Calculated properties

Compound & Space group & System & Functional & Remark & Result & lab value \\
\hline
Ga8N3As4Sb & P3m1 & Si atom occupying an As lattice site (site 2 of 4), 25% Si substitution & DFT-LDA & - & average DOS within approximately ±0.4 eV of the Fermi level 0.171 states/eV per atom & - \\
(100)-oriented ordered Cs0.5Li0.5I surface & Immm & d_slab = 11.7 Å & MGGAC & - & CBM depth below vacuum 0.84 eV & - \\
SrNi2Si & Pmmn & - & r2SCAN+rVV10 & - & average DOS within approximately ±0.2 eV of the Fermi level 0.362 states/eV per atom & - \\
Zr2AgAl2 & P4/mbm & (100) surface, 6.6 Å film & r2SCAN meta-GGA & - & average DOS within approximately ±0.2 eV of the Fermi level 1.004 states/eV per atom & - \\
ScCu9In2 & C2/m & neutral Cu-on-In antisite, 36-atom cell, from the pure elements & PET-OMAD-S (machine-learned potential) & - & energy of formation 0.67 eV & - \\
Sr2Cu3InSn4 & C222 & La atom occupying a Sr lattice site, 1 of 6 replaced & r2SCAN meta-GGA & - & average DOS within approximately ±0.4 eV of the Fermi level 0.290 states/eV per atom & - \\
Sc2Zr3N4 & P-3m1 & Ti atom occupying a Sc lattice site, 1 of 8 replaced & HSE06 hybrid DFT & doubtful & substitution energy E_sub 0.86 eV & - \\
cotunnite PbCl2 & Pnma & - & HSE06 hybrid DFT & - & V/N 28.3 Å³ per atom & volume 25.91 Å³/atom (diffraction) \\
(110)-oriented W5Mo surface & C2/m & d_slab = 9.0 Å & DFT (PBEsol) & - & specific surface energy 4.03 J m-2 & - \\
Zr6N6Te2S & P-31m & - & DFT (PBEsol) & doubtful: the cell and its end members may not have kept one structure & ΔE_mix vs. P-3m1 Zr2N2Te and P-3m1 Zr2N2S 41.34 meV/atom & - \\
SrCa3Pt & Pm-3m & Ag atom occupying a Pt lattice site, 25% Ag substitution & DFT (PBEsol) & - & average DOS within approximately ±0.4 eV of the Fermi level 0.724 states/eV per atom & - \\
Ba4Ca3MgGe4 & Pm & - & PET-OMAD-S (machine-learned potential) & - & V/N 30.9 Å³ per atom & - \\